Q: What does RPBE give for Bi₂AlFeO₆ [Cm] (with the lattice vectors of Bi₂RuFeO₆) (remark: doubtful)?
A: The density of states within about 0.2 eV of the Fermi level is 0.117 states/eV per atom and the spin polarisation near the Fermi level is -49.87 %.

Task: estimate the PBEsol result for InGaAl₂O₆ [R3].
Answer: lattice constant a 5.008 Å, lattice constant c 13.56 Å, density 5.657 g/cm³ and mean distance to the nearest neighbour 1.913 Å

Task: estimate the PBEsol result for RuCoAl2 [P4/mmm].
Answer: lowest optical phonon at the zone centre (negative if imaginary) 182.8 cm⁻¹

Q: What does PBEsol give for Ba₂ZrTiO₆ [P4/mmm] (+0.5% [001] uniaxial strain)?
A: The energy relative to the unstrained cell is 0.243 meV/atom and the uniaxial stress, positive in tension is 1.355 GPa.

Task: estimate the PBEsol result for V₂NbMoO₈ [Cmmm] (-0.8% [001] uniaxial strain).
Answer: volume 10.5 Å³ per atom

Task: estimate the PET-OMat-S (machine-learned potential) result for CoPtPdNi [Pm] (-0.5% biaxial strain parallel to (001)).
Answer: energy relative to the unstrained cell 0.499 meV/atom and mean in-plane stress, positive in tension -1.219 GPa

Q: What does RPBE give for Pb2BiPS6 [C2/m] (remark: doubtful)?
A: The density of states within about 0.2 eV of the Fermi level is 0.273 states/eV per atom.

Q: What does PET-OMat-S (machine-learned potential) give for Fe₂Pt₃Ni₃ [P-4m2]?
A: The volume is 13.0 Å³ per atom.

Q: What does TPSS give for WC [P63mc] (+2% biaxial strain in the (0001) plane, other dimensions held)?
A: The density of states within about 0.2 eV of the Fermi level is 0.451 states/eV per atom.

Task: estimate the HSE06 result for hexagonal Li₃P.
Answer: theoretical band gap 1.38 eV

Task: estimate the PBEsol result for Pb₃ZrHf₂O₉ [P4/mmm].
Answer: volume 14.1 Å³ per atom

Q: What does PBEsol give for rock-salt TiN [Fm-3m] (+2% biaxial strain in the (110) plane, other dimensions held)?
A: The mean distance to the nearest neighbour is 2.126 Å, the shortest distance from N to its first shell of neighbours is 2.126 Å and the longest distance from N to its first shell of neighbours is 2.147 Å.

Q: What does LDA give for CoNi₃Si₈ [Pmmm] (+2% biaxial strain parallel to (001))?
A: The density of states within about 0.4 eV of the Fermi level is 0.240 states/eV per atom.

Task: estimate the MACE-MPA-0 (machine-learned potential) result for InGa₃Sb₃As [Amm2].
Answer: lowest optical phonon at the zone centre (negative if imaginary) 37.91 cm⁻¹

Measurements on unstrained Cr2O3 (R-3c) find a volume of 9.65 Å³/atom (diffraction).
Q: What does PBEsol give for corundum-type Cr₂O₃ (-1% biaxial strain parallel to (0001))?
A: The volume is 9.3 Å³ per atom.

Task: estimate the r2SCAN+rVV10 result for Li₂SnN₂ [P-3m1] (remark: without LO-TO splitting).
Answer: top optical phonon 596 cm⁻¹